Within Boltzmann equation in PET-MAD, on a structure that the potential relaxed and DFT didn't, KBaP (Pnma) (temperature: 300) is found to have a coherence (tunnelling) conductivity normalised to total κL at 300 K (BTE, MLIP force constants) of 20.95 %, a fraction of the scattering of heat-carrying phonons arising from four-phonon (4ph) processes at 300 K in a Boltzmann transport calculation with a machine learning interatomic potential (MLIP) of 18.1 %, a MFP below which phonons contribute 50% of κ_lat at 300 K (ML potential, BTE) of 5.0 nm, a 300 K lattice thermal conductivity (LTC) along a from the Peierls–Boltzmann equation using a machine-learned potential of 0.67 W/m-K, a κL along b at 300 K (BTE, MLIP) of 0.75 W/m-K and a c-axis κ_lat at 300 K from Boltzmann transport with a machine-learned force field of 0.93 W/m-K.

Within Boltzmann equation in PET-MAD, on a structure that the potential relaxed and DFT didn't, LiCaN (P42/mmc, no. 131) (temperature: 300) is found to have a coherence (tunnelling) conductivity normalised to total κL at 300 K (BTE, MLIP force constants) of 2.83 %, a fraction of the scattering of heat-carrying phonons arising from four-phonon (4ph) processes at 300 K in a Boltzmann transport calculation with a machine learning interatomic potential (MLIP) of 6.9 %, a MFP below which phonons contribute 50% of κ_lat at 300 K (ML potential, BTE) of 18.0 nm, a 300 K lattice thermal conductivity (LTC) along a from the Peierls–Boltzmann equation using a machine-learned potential of 13.95 W/m-K, a κL along b at 300 K (BTE, MLIP) of 13.95 W/m-K and a c-axis κ_lat at 300 K from Boltzmann transport with a machine-learned force field of 10.00 W/m-K.

Pd3SnO8 (R-3m, no. 166) (temperature: 300) was studied in Boltzmann equation in PET-MAD, on a structure that the potential relaxed and DFT didn't, where its coherence (tunnelling) conductivity normalised to total κL at 300 K (BTE, MLIP force constants) equals 1.00 %, its fraction of the scattering of heat-carrying phonons arising from four-phonon (4ph) processes at 300 K in a Boltzmann transport calculation with a machine learning interatomic potential (MLIP) equals 3.0 %, its MFP below which phonons contribute 50% of κ_lat at 300 K (ML potential, BTE) equals 168.1 nm, its 300 K lattice thermal conductivity (LTC) along a from the Peierls–Boltzmann equation using a machine-learned potential equals 40.26 W/m-K, its κL along b at 300 K (BTE, MLIP) equals 40.26 W/m-K and its c-axis κ_lat at 300 K from Boltzmann transport with a machine-learned force field equals 46.84 W/m-K.

Within Boltzmann equation in PET-MAD, on a structure that the potential relaxed and DFT didn't, half-Heusler lithium zinc arsenide (temperature: 300) is found to have a coherence (tunnelling) conductivity normalised to total κL at 300 K (BTE, MLIP force constants) of 1.02 %, a fraction of the scattering of heat-carrying phonons arising from four-phonon (4ph) processes at 300 K in a Boltzmann transport calculation with a machine learning interatomic potential (MLIP) of 8.7 %, a MFP below which phonons contribute 50% of κ_lat at 300 K (ML potential, BTE) of 30.1 nm, a 300 K lattice thermal conductivity (LTC) along a from the Peierls–Boltzmann equation using a machine-learned potential of 6.48 W/m-K, a κL along b at 300 K (BTE, MLIP) of 6.48 W/m-K and a c-axis κ_lat at 300 K from Boltzmann transport with a machine-learned force field of 6.48 W/m-K.

yttrium oxide (P-3m1, no. 164) (temperature: 300, grain: 20) was studied in Boltzmann equation in PET-MAD, on a structure that the potential relaxed and DFT didn't, where its coherence (tunnelling) conductivity normalised to total κL at 300 K (BTE, MLIP force constants) equals 8.91 %, its fraction of the scattering of heat-carrying phonons arising from four-phonon (4ph) processes at 300 K in a Boltzmann transport calculation with a machine learning interatomic potential (MLIP) equals 10.3 %, its MFP below which phonons contribute 50% of κ_lat at 300 K (ML potential, BTE) equals 8.7 nm, its 300 K lattice thermal conductivity (LTC) along a from the Peierls–Boltzmann equation using a machine-learned potential equals 5.41 W/m-K, its κL along b at 300 K (BTE, MLIP) equals 5.41 W/m-K and its c-axis κ_lat at 300 K from Boltzmann transport with a machine-learned force field equals 5.28 W/m-K. In experiments on Y2O3 (Ia-3), the thermal conductivity is 14.8 W/(m K) (polycrystal, 99.99% dense, 295 K, laser flash) and the thermal conductivity is 14 W/(m K) (293 K).

Within Boltzmann equation in PET-MAD, on a structure that the potential relaxed and DFT didn't, ZnBeS2 (P3m1, no. 156) (temperature: 300) is found to have a coherence (tunnelling) conductivity normalised to total κL at 300 K (BTE, MLIP force constants) of 0.00 %, a fraction of the scattering of heat-carrying phonons arising from four-phonon (4ph) processes at 300 K in a Boltzmann transport calculation with a machine learning interatomic potential (MLIP) of 7.0 %, a MFP below which phonons contribute 50% of κ_lat at 300 K (ML potential, BTE) of 145.4 nm, a 300 K lattice thermal conductivity (LTC) along a from the Peierls–Boltzmann equation using a machine-learned potential of 30.25 W/m-K, a κL along b at 300 K (BTE, MLIP) of 30.25 W/m-K and a c-axis κ_lat at 300 K from Boltzmann transport with a machine-learned force field of 23.59 W/m-K.

lead nickelate (Pnma, no. 62) (temperature: 300) was studied in Boltzmann equation in PET-OMat, on a structure that the potential relaxed and DFT didn't, where its coherence (tunnelling) conductivity normalised to total κL at 300 K (BTE, MLIP force constants) equals 12.60 %, its fraction of the scattering of heat-carrying phonons arising from four-phonon (4ph) processes at 300 K in a Boltzmann transport calculation with a machine learning interatomic potential (MLIP) equals 6.0 %, its MFP below which phonons contribute 50% of κ_lat at 300 K (ML potential, BTE) equals 19.8 nm, its 300 K lattice thermal conductivity (LTC) along a from the Peierls–Boltzmann equation using a machine-learned potential equals 3.47 W/m-K, its κL along b at 300 K (BTE, MLIP) equals 1.96 W/m-K and its c-axis κ_lat at 300 K from Boltzmann transport with a machine-learned force field equals 3.16 W/m-K.

Within Boltzmann equation in PET-OMat, on a structure that the potential relaxed and DFT didn't, Ni2O3H2Cl (Pnma, no. 62) (temperature: 300) is found to have a coherence (tunnelling) conductivity normalised to total κL at 300 K (BTE, MLIP force constants) of 10.23 %, a fraction of the scattering of heat-carrying phonons arising from four-phonon (4ph) processes at 300 K in a Boltzmann transport calculation with a machine learning interatomic potential (MLIP) of 9.5 %, a MFP below which phonons contribute 50% of κ_lat at 300 K (ML potential, BTE) of 20.4 nm, a 300 K lattice thermal conductivity (LTC) along a from the Peierls–Boltzmann equation using a machine-learned potential of 4.27 W/m-K, a κL along b at 300 K (BTE, MLIP) of 3.59 W/m-K and a c-axis κ_lat at 300 K from Boltzmann transport with a machine-learned force field of 3.30 W/m-K.

Within Boltzmann equation in PET-MAD, on a structure that the potential relaxed and DFT didn't, Na4TeO5 (P21/c, no. 14) (temperature: 300) is found to have a coherence (tunnelling) conductivity normalised to total κL at 300 K (BTE, MLIP force constants) of 12.68 %, a fraction of the scattering of heat-carrying phonons arising from four-phonon (4ph) processes at 300 K in a Boltzmann transport calculation with a machine learning interatomic potential (MLIP) of 5.8 %, a MFP below which phonons contribute 50% of κ_lat at 300 K (ML potential, BTE) of 25.7 nm, a 300 K lattice thermal conductivity (LTC) along a from the Peierls–Boltzmann equation using a machine-learned potential of 3.13 W/m-K, a κL along b at 300 K (BTE, MLIP) of 3.98 W/m-K and a c-axis κ_lat at 300 K from Boltzmann transport with a machine-learned force field of 3.54 W/m-K.

Within Boltzmann equation in PET-MAD, on a structure that the potential relaxed and DFT didn't, Ru2NbIn (Fm-3m, no. 225) (temperature: 300) is found to have a coherence (tunnelling) conductivity normalised to total κL at 300 K (BTE, MLIP force constants) of 1.00 %, a fraction of the scattering of heat-carrying phonons arising from four-phonon (4ph) processes at 300 K in a Boltzmann transport calculation with a machine learning interatomic potential (MLIP) of 10.7 %, a MFP below which phonons contribute 50% of κ_lat at 300 K (ML potential, BTE) of 28.8 nm, a 300 K lattice thermal conductivity (LTC) along a from the Peierls–Boltzmann equation using a machine-learned potential of 18.75 W/m-K, a κL along b at 300 K (BTE, MLIP) of 18.75 W/m-K and a c-axis κ_lat at 300 K from Boltzmann transport with a machine-learned force field of 18.75 W/m-K.

Within Boltzmann equation in PET-MAD, on a structure that the potential relaxed and DFT didn't, Ta2TeO8 (P21/c, no. 14) (temperature: 300) is found to have a coherence (tunnelling) conductivity normalised to total κL at 300 K (BTE, MLIP force constants) of 4.99 %, a fraction of the scattering of heat-carrying phonons arising from four-phonon (4ph) processes at 300 K in a Boltzmann transport calculation with a machine learning interatomic potential (MLIP) of 4.2 %, a MFP below which phonons contribute 50% of κ_lat at 300 K (ML potential, BTE) of 39.0 nm, a 300 K lattice thermal conductivity (LTC) along a from the Peierls–Boltzmann equation using a machine-learned potential of 6.55 W/m-K, a κL along b at 300 K (BTE, MLIP) of 13.91 W/m-K and a c-axis κ_lat at 300 K from Boltzmann transport with a machine-learned force field of 16.79 W/m-K.

MgSiN2 (Pna21) (temperature: 300) was studied in Boltzmann equation in PET-MAD, on a structure that the potential relaxed and DFT didn't, where its coherence (tunnelling) conductivity normalised to total κL at 300 K (BTE, MLIP force constants) equals 0.67 %, its fraction of the scattering of heat-carrying phonons arising from four-phonon (4ph) processes at 300 K in a Boltzmann transport calculation with a machine learning interatomic potential (MLIP) equals 2.2 %, its MFP below which phonons contribute 50% of κ_lat at 300 K (ML potential, BTE) equals 180.1 nm, its 300 K lattice thermal conductivity (LTC) along a from the Peierls–Boltzmann equation using a machine-learned potential equals 47.48 W/m-K, its κL along b at 300 K (BTE, MLIP) equals 51.30 W/m-K and its c-axis κ_lat at 300 K from Boltzmann transport with a machine-learned force field equals 51.55 W/m-K.

LiHfPt3AgBe12 (P3m1, no. 156) (temperature: 300) was studied in Boltzmann equation in PET-MAD, on a structure that the potential relaxed and DFT didn't, where its coherence (tunnelling) conductivity normalised to total κL at 300 K (BTE, MLIP force constants) equals 7.75 %, its fraction of the scattering of heat-carrying phonons arising from four-phonon (4ph) processes at 300 K in a Boltzmann transport calculation with a machine learning interatomic potential (MLIP) equals 6.6 %, its MFP below which phonons contribute 50% of κ_lat at 300 K (ML potential, BTE) equals 55.5 nm, its 300 K lattice thermal conductivity (LTC) along a from the Peierls–Boltzmann equation using a machine-learned potential equals 5.28 W/m-K, its κL along b at 300 K (BTE, MLIP) equals 5.28 W/m-K and its c-axis κ_lat at 300 K from Boltzmann transport with a machine-learned force field equals 3.36 W/m-K.

δ-tantalum oxynitride (temperature: 300) was studied in Boltzmann equation in PET-MAD, on a structure that the potential relaxed and DFT didn't, where its coherence (tunnelling) conductivity normalised to total κL at 300 K (BTE, MLIP force constants) equals 4.69 %, its fraction of the scattering of heat-carrying phonons arising from four-phonon (4ph) processes at 300 K in a Boltzmann transport calculation with a machine learning interatomic potential (MLIP) equals 11.8 %, its MFP below which phonons contribute 50% of κ_lat at 300 K (ML potential, BTE) equals 15.4 nm, its 300 K lattice thermal conductivity (LTC) along a from the Peierls–Boltzmann equation using a machine-learned potential equals 10.42 W/m-K, its κL along b at 300 K (BTE, MLIP) equals 10.42 W/m-K and its c-axis κ_lat at 300 K from Boltzmann transport with a machine-learned force field equals 3.05 W/m-K.

Within Boltzmann equation in PET-MAD, on a structure that the potential relaxed and DFT didn't, Rb2CuOsO6 (I4/m, no. 87) (temperature: 300) is found to have a coherence (tunnelling) conductivity normalised to total κL at 300 K (BTE, MLIP force constants) of 19.39 %, a fraction of the scattering of heat-carrying phonons arising from four-phonon (4ph) processes at 300 K in a Boltzmann transport calculation with a machine learning interatomic potential (MLIP) of 14.8 %, a MFP below which phonons contribute 50% of κ_lat at 300 K (ML potential, BTE) of 4.8 nm, a 300 K lattice thermal conductivity (LTC) along a from the Peierls–Boltzmann equation using a machine-learned potential of 1.98 W/m-K, a κL along b at 300 K (BTE, MLIP) of 1.98 W/m-K and a c-axis κ_lat at 300 K from Boltzmann transport with a machine-learned force field of 0.74 W/m-K.

Within Boltzmann equation in PET-MAD, on a structure that the potential relaxed and DFT didn't, cadmium silicon arsenide (I-42d, no. 122) (temperature: 300, grain: 50) is found to have a coherence (tunnelling) conductivity normalised to total κL at 300 K (BTE, MLIP force constants) of 1.40 %, a fraction of the scattering of heat-carrying phonons arising from four-phonon (4ph) processes at 300 K in a Boltzmann transport calculation with a machine learning interatomic potential (MLIP) of 13.2 %, a MFP below which phonons contribute 50% of κ_lat at 300 K (ML potential, BTE) of 234.5 nm, a 300 K lattice thermal conductivity (LTC) along a from the Peierls–Boltzmann equation using a machine-learned potential of 8.72 W/m-K, a κL along b at 300 K (BTE, MLIP) of 8.72 W/m-K and a c-axis κ_lat at 300 K from Boltzmann transport with a machine-learned force field of 8.17 W/m-K.

Mg2SeS (R-3m) (temperature: 300) was studied in Boltzmann equation in PET-MAD, on a structure that the potential relaxed and DFT didn't, where its coherence (tunnelling) conductivity normalised to total κL at 300 K (BTE, MLIP force constants) equals 4.31 %, its fraction of the scattering of heat-carrying phonons arising from four-phonon (4ph) processes at 300 K in a Boltzmann transport calculation with a machine learning interatomic potential (MLIP) equals 11.6 %, its MFP below which phonons contribute 50% of κ_lat at 300 K (ML potential, BTE) equals 13.7 nm, its 300 K lattice thermal conductivity (LTC) along a from the Peierls–Boltzmann equation using a machine-learned potential equals 5.07 W/m-K, its κL along b at 300 K (BTE, MLIP) equals 5.07 W/m-K and its c-axis κ_lat at 300 K from Boltzmann transport with a machine-learned force field equals 5.14 W/m-K.

MgBe3Te4 (P-43m) (temperature: 300) was studied in Boltzmann equation in PET-MAD, on a structure that the potential relaxed and DFT didn't, where its coherence (tunnelling) conductivity normalised to total κL at 300 K (BTE, MLIP force constants) equals 0.91 %, its fraction of the scattering of heat-carrying phonons arising from four-phonon (4ph) processes at 300 K in a Boltzmann transport calculation with a machine learning interatomic potential (MLIP) equals 9.8 %, its MFP below which phonons contribute 50% of κ_lat at 300 K (ML potential, BTE) equals 109.5 nm, its 300 K lattice thermal conductivity (LTC) along a from the Peierls–Boltzmann equation using a machine-learned potential equals 21.58 W/m-K, its κL along b at 300 K (BTE, MLIP) equals 21.58 W/m-K and its c-axis κ_lat at 300 K from Boltzmann transport with a machine-learned force field equals 21.58 W/m-K.

Within Boltzmann equation in PET-MAD, on a structure that the potential relaxed and DFT didn't, calcium metaborate (Pbcn, no. 60) (temperature: 300) is found to have a coherence (tunnelling) conductivity normalised to total κL at 300 K (BTE, MLIP force constants) of 10.50 %, a fraction of the scattering of heat-carrying phonons arising from four-phonon (4ph) processes at 300 K in a Boltzmann transport calculation with a machine learning interatomic potential (MLIP) of 15.9 %, a MFP below which phonons contribute 50% of κ_lat at 300 K (ML potential, BTE) of 5.1 nm, a 300 K lattice thermal conductivity (LTC) along a from the Peierls–Boltzmann equation using a machine-learned potential of 2.66 W/m-K, a κL along b at 300 K (BTE, MLIP) of 8.39 W/m-K and a c-axis κ_lat at 300 K from Boltzmann transport with a machine-learned force field of 2.12 W/m-K.

Within Boltzmann equation in PET-MAD, on a structure that the potential relaxed and DFT didn't, LaHfZr4GeNbO16 (P21) (temperature: 300) is found to have a coherence (tunnelling) conductivity normalised to total κL at 300 K (BTE, MLIP force constants) of 49.89 %, a fraction of the scattering of heat-carrying phonons arising from four-phonon (4ph) processes at 300 K in a Boltzmann transport calculation with a machine learning interatomic potential (MLIP) of 5.3 %, a MFP below which phonons contribute 50% of κ_lat at 300 K (ML potential, BTE) of 3.7 nm, a 300 K lattice thermal conductivity (LTC) along a from the Peierls–Boltzmann equation using a machine-learned potential of 1.79 W/m-K, a κL along b at 300 K (BTE, MLIP) of 1.50 W/m-K and a c-axis κ_lat at 300 K from Boltzmann transport with a machine-learned force field of 1.39 W/m-K.

Within Boltzmann equation in PET-MAD, on a structure that the potential relaxed and DFT didn't, AlGeP (P3m1) (temperature: 300) is found to have a coherence (tunnelling) conductivity normalised to total κL at 300 K (BTE, MLIP force constants) of 0.00 %, a fraction of the scattering of heat-carrying phonons arising from four-phonon (4ph) processes at 300 K in a Boltzmann transport calculation with a machine learning interatomic potential (MLIP) of 8.0 %, a MFP below which phonons contribute 50% of κ_lat at 300 K (ML potential, BTE) of 113.0 nm, a 300 K lattice thermal conductivity (LTC) along a from the Peierls–Boltzmann equation using a machine-learned potential of 47.38 W/m-K, a κL along b at 300 K (BTE, MLIP) of 47.38 W/m-K and a c-axis κ_lat at 300 K from Boltzmann transport with a machine-learned force field of 25.47 W/m-K.

Within Boltzmann equation in PET-OMat, on a structure that the potential relaxed and DFT didn't, NiSnGe2O7 (P1) (temperature: 300) is found to have a coherence (tunnelling) conductivity normalised to total κL at 300 K (BTE, MLIP force constants) of 7.00 %, a fraction of the scattering of heat-carrying phonons arising from four-phonon (4ph) processes at 300 K in a Boltzmann transport calculation with a machine learning interatomic potential (MLIP) of 10.0 %, a MFP below which phonons contribute 50% of κ_lat at 300 K (ML potential, BTE) of 28.4 nm, a 300 K lattice thermal conductivity (LTC) along a from the Peierls–Boltzmann equation using a machine-learned potential of 3.75 W/m-K, a κL along b at 300 K (BTE, MLIP) of 4.62 W/m-K and a c-axis κ_lat at 300 K from Boltzmann transport with a machine-learned force field of 4.52 W/m-K.

GeIr2S3 (P21, no. 4) (temperature: 300, grain: 20) was studied in Boltzmann equation in PET-MAD, on a structure that the potential relaxed and DFT didn't, where its coherence (tunnelling) conductivity normalised to total κL at 300 K (BTE, MLIP force constants) equals 1.09 %, its fraction of the scattering of heat-carrying phonons arising from four-phonon (4ph) processes at 300 K in a Boltzmann transport calculation with a machine learning interatomic potential (MLIP) equals 4.4 %, its MFP below which phonons contribute 50% of κ_lat at 300 K (ML potential, BTE) equals 101.7 nm, its 300 K lattice thermal conductivity (LTC) along a from the Peierls–Boltzmann equation using a machine-learned potential equals 10.51 W/m-K, its κL along b at 300 K (BTE, MLIP) equals 10.47 W/m-K and its c-axis κ_lat at 300 K from Boltzmann transport with a machine-learned force field equals 10.39 W/m-K.

AgLaTe2 (P21/c, no. 14) (temperature: 300) was studied in Boltzmann equation in PET-MAD, on a structure that the potential relaxed and DFT didn't, where its coherence (tunnelling) conductivity normalised to total κL at 300 K (BTE, MLIP force constants) equals 16.02 %, its fraction of the scattering of heat-carrying phonons arising from four-phonon (4ph) processes at 300 K in a Boltzmann transport calculation with a machine learning interatomic potential (MLIP) equals 8.4 %, its MFP below which phonons contribute 50% of κ_lat at 300 K (ML potential, BTE) equals 24.7 nm, its 300 K lattice thermal conductivity (LTC) along a from the Peierls–Boltzmann equation using a machine-learned potential equals 0.86 W/m-K, its κL along b at 300 K (BTE, MLIP) equals 1.14 W/m-K and its c-axis κ_lat at 300 K from Boltzmann transport with a machine-learned force field equals 1.12 W/m-K.

Within Boltzmann equation in PET-MAD, on a structure that the potential relaxed and DFT didn't, ordered Sr0.25Ca0.75S (Pm-3m, no. 221) (temperature: 300) is found to have a coherence (tunnelling) conductivity normalised to total κL at 300 K (BTE, MLIP force constants) of 2.05 %, a fraction of the scattering of heat-carrying phonons arising from four-phonon (4ph) processes at 300 K in a Boltzmann transport calculation with a machine learning interatomic potential (MLIP) of 12.3 %, a MFP below which phonons contribute 50% of κ_lat at 300 K (ML potential, BTE) of 29.0 nm, a 300 K lattice thermal conductivity (LTC) along a from the Peierls–Boltzmann equation using a machine-learned potential of 11.15 W/m-K, a κL along b at 300 K (BTE, MLIP) of 11.15 W/m-K and a c-axis κ_lat at 300 K from Boltzmann transport with a machine-learned force field of 11.15 W/m-K.

lithium orthotantalate (C2/c, no. 15) (temperature: 300) was studied in Boltzmann equation in PET-MAD, on a structure that the potential relaxed and DFT didn't, where its coherence (tunnelling) conductivity normalised to total κL at 300 K (BTE, MLIP force constants) equals 21.61 %, its fraction of the scattering of heat-carrying phonons arising from four-phonon (4ph) processes at 300 K in a Boltzmann transport calculation with a machine learning interatomic potential (MLIP) equals 5.6 %, its MFP below which phonons contribute 50% of κ_lat at 300 K (ML potential, BTE) equals 31.2 nm, its 300 K lattice thermal conductivity (LTC) along a from the Peierls–Boltzmann equation using a machine-learned potential equals 3.45 W/m-K, its κL along b at 300 K (BTE, MLIP) equals 3.30 W/m-K and its c-axis κ_lat at 300 K from Boltzmann transport with a machine-learned force field equals 3.51 W/m-K.

Within Boltzmann equation in PET-MAD, on a structure that the potential relaxed and DFT didn't, GeO2 (C2/c) (temperature: 300) is found to have a coherence (tunnelling) conductivity normalised to total κL at 300 K (BTE, MLIP force constants) of 7.34 %, a fraction of the scattering of heat-carrying phonons arising from four-phonon (4ph) processes at 300 K in a Boltzmann transport calculation with a machine learning interatomic potential (MLIP) of 18.0 %, a MFP below which phonons contribute 50% of κ_lat at 300 K (ML potential, BTE) of 24.6 nm, a 300 K lattice thermal conductivity (LTC) along a from the Peierls–Boltzmann equation using a machine-learned potential of 4.26 W/m-K, a κL along b at 300 K (BTE, MLIP) of 3.24 W/m-K and a c-axis κ_lat at 300 K from Boltzmann transport with a machine-learned force field of 6.65 W/m-K. In the lab, GeO2 (P42/mnm) shows a thermal conductivity of 52.9 W/(m K) (film, 1100 nm, along c, 300 K, time-domain thermoreflectance).

PtSnO4 (Cmmm) (temperature: 300) was studied in Boltzmann equation in PET-MAD, on a structure that the potential relaxed and DFT didn't, where its coherence (tunnelling) conductivity normalised to total κL at 300 K (BTE, MLIP force constants) equals 1.04 %, its fraction of the scattering of heat-carrying phonons arising from four-phonon (4ph) processes at 300 K in a Boltzmann transport calculation with a machine learning interatomic potential (MLIP) equals 14.3 %, its MFP below which phonons contribute 50% of κ_lat at 300 K (ML potential, BTE) equals 34.5 nm, its 300 K lattice thermal conductivity (LTC) along a from the Peierls–Boltzmann equation using a machine-learned potential equals 13.86 W/m-K, its κL along b at 300 K (BTE, MLIP) equals 15.83 W/m-K and its c-axis κ_lat at 300 K from Boltzmann transport with a machine-learned force field equals 34.84 W/m-K.

rock-salt LaP (Fm-3m) (temperature: 300) was studied in Boltzmann equation in PET-OMat, on a structure that the potential relaxed and DFT didn't, where its coherence (tunnelling) conductivity normalised to total κL at 300 K (BTE, MLIP force constants) equals 1.00 %, its fraction of the scattering of heat-carrying phonons arising from four-phonon (4ph) processes at 300 K in a Boltzmann transport calculation with a machine learning interatomic potential (MLIP) equals 8.0 %, its MFP below which phonons contribute 50% of κ_lat at 300 K (ML potential, BTE) equals 40.4 nm, its 300 K lattice thermal conductivity (LTC) along a from the Peierls–Boltzmann equation using a machine-learned potential equals 11.08 W/m-K, its κL along b at 300 K (BTE, MLIP) equals 11.08 W/m-K and its c-axis κ_lat at 300 K from Boltzmann transport with a machine-learned force field equals 11.08 W/m-K.

Li2CuTaSe4 (P-42m, no. 111) (temperature: 300) was studied in Boltzmann equation in PET-MAD, on a structure that the potential relaxed and DFT didn't, where its coherence (tunnelling) conductivity normalised to total κL at 300 K (BTE, MLIP force constants) equals 1.52 %, its fraction of the scattering of heat-carrying phonons arising from four-phonon (4ph) processes at 300 K in a Boltzmann transport calculation with a machine learning interatomic potential (MLIP) equals 27.7 %, its MFP below which phonons contribute 50% of κ_lat at 300 K (ML potential, BTE) equals 53.7 nm, its 300 K lattice thermal conductivity (LTC) along a from the Peierls–Boltzmann equation using a machine-learned potential equals 2.01 W/m-K, its κL along b at 300 K (BTE, MLIP) equals 2.01 W/m-K and its c-axis κ_lat at 300 K from Boltzmann transport with a machine-learned force field equals 6.97 W/m-K.

Within Boltzmann equation in PET-OMat, on a structure that the potential relaxed and DFT didn't, NiGeO3 (C2/c, no. 15) (temperature: 300) is found to have a coherence (tunnelling) conductivity normalised to total κL at 300 K (BTE, MLIP force constants) of 3.80 %, a fraction of the scattering of heat-carrying phonons arising from four-phonon (4ph) processes at 300 K in a Boltzmann transport calculation with a machine learning interatomic potential (MLIP) of 3.7 %, a MFP below which phonons contribute 50% of κ_lat at 300 K (ML potential, BTE) of 57.5 nm, a 300 K lattice thermal conductivity (LTC) along a from the Peierls–Boltzmann equation using a machine-learned potential of 8.54 W/m-K, a κL along b at 300 K (BTE, MLIP) of 8.42 W/m-K and a c-axis κ_lat at 300 K from Boltzmann transport with a machine-learned force field of 13.19 W/m-K.

Ba2FeSbO6 (Fm-3m, no. 225) (temperature: 300, grain: 50) was studied in Boltzmann equation in PET-OMat, on a structure that the potential relaxed and DFT didn't, where its coherence (tunnelling) conductivity normalised to total κL at 300 K (BTE, MLIP force constants) equals 6.87 %, its fraction of the scattering of heat-carrying phonons arising from four-phonon (4ph) processes at 300 K in a Boltzmann transport calculation with a machine learning interatomic potential (MLIP) equals 6.6 %, its MFP below which phonons contribute 50% of κ_lat at 300 K (ML potential, BTE) equals 17.5 nm, its 300 K lattice thermal conductivity (LTC) along a from the Peierls–Boltzmann equation using a machine-learned potential equals 5.50 W/m-K, its κL along b at 300 K (BTE, MLIP) equals 5.50 W/m-K and its c-axis κ_lat at 300 K from Boltzmann transport with a machine-learned force field equals 5.50 W/m-K.